First-principles data

Crystal	Space group	Case	Functional	Remark	Result	experiment
Ca3MgSO3	Amm2	-	PBEsol	doubtful	electron effective mass 0.57 m_e	-
ordered Mg0.625Zn0.375O	F222	V_{Mg}^0 (site 1 of 3), 32-atom cell	PBEsol	doubtful: the moment doesn't fit the electron count, so bands are partly filled on this k-mesh	net spin magnetization integrated over the cell 1.53 μB; largest on-site spin moment 0.213 μB	-
SnGe4C	I-4m2	-	PBEsol	-	lowest q = 0 optical phonon frequency ν_opt (minus sign if imaginary) 46.10 cm-1	-
cubic SrTiO3	Pm-3m	C substituting for O, 1 in 24	r2SCAN	-	substitutional energy 8.7 eV	-
Nb5Al	C2/m	Ga_{Al}, 1 in 4	MACE-MPA-0 (machine-learned potential)	-	substitutional energy -0.1 eV	-
Hf4Nb2Al3C3	C2/c	V_{Hf}^0 (site 1 of 2), 24-atom cell	OFR2	-	D(E) averaged from about 0.4 eV below to about 0.4 eV above E_F 0.437 states/eV per atom	-
TiCo2NiSi2	P2_1/m	(010) facet, 5.4 Å film	PBEsol	-	calculated energy gap 0.0 eV	-
NiAgCu5	I4mm	-	vdW-DF3-opt1	-	D(E) averaged from about 0.4 eV below to about 0.4 eV above E_F 0.540 states/eV per atom	-
MnPt4Zn3	Pmmm	-	r2SCAN	-	mean atomic volume 14 Å^3/atom	-
gadolinium niobate	P2/c	-	HSE06	-	calculated energy gap 4.9 eV	GdNbO4 (monoclinic fergusonite, C2/c): band gap = 4.93 eV (powder, UV-vis diffuse reflectance)
La2PtAs	Cmcm	(110) facet, 8.1 Å film	r2SCAN	-	surface energy σ 1.1 J/m^2	-
Pb3CdSSe3	Imm2	two-dimensional crystal, 1 layer	SCAN	doubtful	E_vac − E_VBM 4.7 eV	-
ordered Sr2Zn0.5Cd0.5O3	C2/m	-	mBEEF	doubtful	reciprocal of the direction-averaged inverse hole effective mass 1.979 m_e	-
Hg6ZnSe3Te4	Cm	Se_{Hg}^0 (site 5 of 6), 42-atom cell, from the pure elements	r2SCAN+D4	-	formation enthalpy 1.4 eV	-
Ga2Si2O7	P2_1/c	(010) facet, 9.4 Å film	r2SCAN	-	surface energy σ 1.2 J/m^2	-
orthorhombic copper germanate	-	Co_{Ge}, 1 in 6	r2SCAN	not the ground state; doubtful: the moment doesn't fit the electron count, so bands are partly filled on this k-mesh	net spin magnetization integrated over the cell 9.272 μB; largest on-site spin moment 2.860 μB	-